crystal; space group; case; experiment; method; cell volume per atom [Å3/atom]
ordered In0.75Ga0.25Se; I-42m; -1.5% uniaxial strain along [001]; -; PBEsol; 25.4
ZrMnCsF7; Cmcm; -; -; PBE+U; 16.4
CaGeSn2O6; P4/mmm; -; -; PBE; 13.4
vacancy-ordered double perovskite SnCs2Br6; -; -; -; PET-OMat-S (machine-learned potential); 39.8
NiBr2; R-3m; +0.8% biaxial strain in the (0001) plane; unstrained NiBr2 (R-3m): volume 24.21 Å³/atom (diffraction); vdW-DF-C09; 22.6
CaMgAsI; Pmm2; -; -; MS2; 36.6
Hg3S2Se; P3m1; at 4 GPa; -; PBE; 26.1
Zn2MgO3; I-4m2; -; -; PBEsol; 11.8